Computed values

Tl2LiAlH6 [Fm-3m, #225] | PBEsol | electron effective mass 0.25 mₑ
Sr3Fe2O4Cl2 [I4/mmm, #139] | SCAN+rVV10 | mean density of states in a window of roughly ±0.4 eV centred on EF 0.243 states/eV per atom | degree of spin polarisation around EF -70.61 % | maximum local spin moment 3.540 μ_B [experiment: ordered moment = 2.82 μB (for Fe)]
carbon tetrachloride [Fdd2, #43] | rev-vdW-DF2 | electron effective mass 1.96 mₑ
ZrNi6Zn [P-6m2, #187], on the lattice of TiNi6Zn | HSE06 | calculated energy gap 0.00 eV
C7H5P [Pc] | r2SCAN+D3(BJ) (remark: doubtful) | hole effective mass (harmonic mean over directions) 2.602 mₑ
Ta5Cd2C3 [R-3m, #166] | r²SCAN | volume per atom 14.7 A^3/atom
Fe7Ni5 [Pmm2, #25] | HSE12s | total magnetic moment per atom 2.21 μ_B/atom
potassium hexaiodotellurate [I4/m, #87] | HSE06 | calculated energy gap 2.28 eV [experiment: K2TeI6 (P21/c): optical gap = 1.38 eV (optical)]
Co2PtCu [Pmmm, #47] | PBEsol | E_form 0.04 eV per atom
Zr2TiCN2 [P3m1, #156], +3.6% shear strain between [0001] and [1-100] | HSE06 | mean density of states in a window of roughly ±0.2 eV centred on EF 0.243 states/eV per atom
HfV2Te4 [C2/m, #12] | PBEsol (remark: not the ground state) | total magnetic moment per atom 0.59 μ_B/atom
PbBeS2 [R-3m, #166], at 1.5 GPa | PBEsol+D3(BJ) | mean density of states in a window of roughly ±0.2 eV centred on EF 0.080 states/eV per atom
MgIn2Se2Te2 [C2], -3.6% biaxial strain in the (001) plane | r²SCAN | hole effective mass (harmonic mean over directions) 0.281 mₑ | E_strained − E_unstrained 17.49 meV atom⁻¹ | mean in-plane normal stress in the tension-positive convention -2.435 GPa
B8 beryllium telluride | r2SCAN+SOC | mean density of states in a window of roughly ±0.2 eV centred on EF 0.125 states/eV per atom
Ca5Ga4Sn [P4/mmm] | MACE-MPA-0 (machine-learned potential) | bulk elastic modulus 35 GPa
TiRu2Ni [I-4m2, #119] | LDA | mean density of states in a window of roughly ±0.2 eV centred on EF 1.006 states/eV per atom | average band velocity magnitude at EF 3.209 10⁵ m/s
MoRu5CoAl5 [I-4m2] | PET-OMat-S (machine-learned potential) | lowest zone-center optical phonon frequency (negative if imaginary) 120.7 cm^-1
Nb4TaC5 [I4/m, #87] | PET-OMAD-S (machine-learned potential) | VRH shear modulus G 138.6 GPa | Hill-averaged Young's modulus 356.2 GPa | elastic modulus C11 521.9 GPa | elastic modulus C12 173.6 GPa | elastic modulus C13 131.9 GPa | elastic modulus C33 568.8 GPa
B4P3As [R3m, #160] | LDA (remark: without LO-TO splitting) | maximum zone-center phonon frequency (no LO-TO splitting) 817 cm^-1
RbB3S5 [P1, #1], on the lattice of KB3S5 | HSE06 | average nearest-neighbor distance 1.975 angstrom | average of the 16 shortest interatomic distances from the Rb site 3.685 angstrom
PdRu6 [R-3m, #166] | SG4 | volume per atom 13.5 A^3/atom
NbWMn4 [P-3m1, #164], +3% biaxial strain in the (0001) plane, other dimensions held | r²SCAN | average nearest-neighbor distance 2.500 angstrom | minimum first-shell distance around W 2.721 angstrom | largest W–ligand distance in the first coordination shell 2.954 angstrom
MgCdZn4Te6 [P3m1, #156] | r²SCAN | hole effective mass (harmonic mean over directions) 0.343 mₑ
VPd2Au [R-3m, #166] | SevenNet-0 (machine-learned potential) | bulk elastic modulus 151 GPa